DFT results

We ran r2SCAN-L on MoI$_{2}$ (No. 64) and found that its V/N is 37.7 Å3/atom. Experiment gives it a volume of 34.64 Å³/atom (diffraction).
When Fe$_{2}$Mo$_{3}$O$_{8}$ (No. 186) is calculated with rev-vdW-DF2, the V/N is 11.0 Å3/atom. In experiments on it, the volume is 11.20 Å³/atom (diffraction).
When filled skutterudite CeFe₄P₁₂ (Im3̄) is calculated with MS2, the V/N is 13.7 Å3/atom.
When D022 VAl$_{3}$ (No. 139) is calculated with RPBE, the V/N is 15.1 Å3/atom.
We ran r2SCAN0 on tetragonal Pb$_{3}$O$_{4}$ and found that its V/N is 18.4 Å3/atom. In experiments on it, the volume is 18.20 Å³/atom (293 K, diffraction).
We ran HSEsol on Ta$_{3}$N$_{5}$ (No. 63) and found that its V/N is 12.5 Å3/atom. When it is measured, the volume is 12.82 Å³/atom (diffraction).
When KSb$_{5}$S$_{8}$ (No. 7) is calculated with PBEsol, the V/N is 24.9 Å3/atom.
When willemite (Zn$_{2}$SiO$_{4}$) is calculated with rVV10, the V/N is 12.9 Å3/atom. Experimentally, Zn2SiO4 (R-3) has a volume of 12.52 Å³/atom (diffraction).
When antifluorite Li$_{2}$Te is calculated with revPBE+D3, the V/N is 20.6 Å3/atom. Measurements on Li2Te (Fm-3m) find a volume of 22.93 Å³/atom (diffraction).
When β-GaN is calculated with r2SCAN-L, the V/N is 11.6 Å3/atom. Experiment gives GaN (P63mc) a volume of 11.52 Å³/atom (diffraction).
When cubic ZrO$_{2}$ (No. 225) is calculated with vdW-DF-cx, the V/N is 10.9 Å3/atom. In the lab, ZrO2 (Fm-3m) shows a volume of 11.34 Å³/atom (diffraction).
We ran BEEF-vdW on NdPt2 (Fd-3m) and found that its V/N is 20.2 Å3/atom. As measured, it has a volume of 18.98 Å³/atom (diffraction).
We ran r2SCAN+D3 on LiZnN (No. 216) and found that its V/N is 9.4 Å3/atom. Experimentally, it has a volume of 9.67 Å³/atom (diffraction).
We ran r2SCAN on TaPt3 (P21/m) and found that its V/N is 15.6 Å3/atom. Experiment gives TaPt3 (P21/m) a volume of 15.35 Å³/atom (diffraction).
When Na2Ti3O7 (P21/m) is calculated with PBE, the V/N is 12.4 Å3/atom. In experiments on Na2Ti3O7 (P21/m), the volume is 12.16 Å³/atom (diffraction).
When cotunnite-type SnCl$_{2}$ (No. 62) is calculated with PET-MAD (a learned potential that was trained on r2SCAN), at its own relaxed structure and not DFT's, the V/N is 27.7 Å3/atom. Experiment gives SnCl2 (Pnma) a volume of 26.49 Å³/atom (diffraction).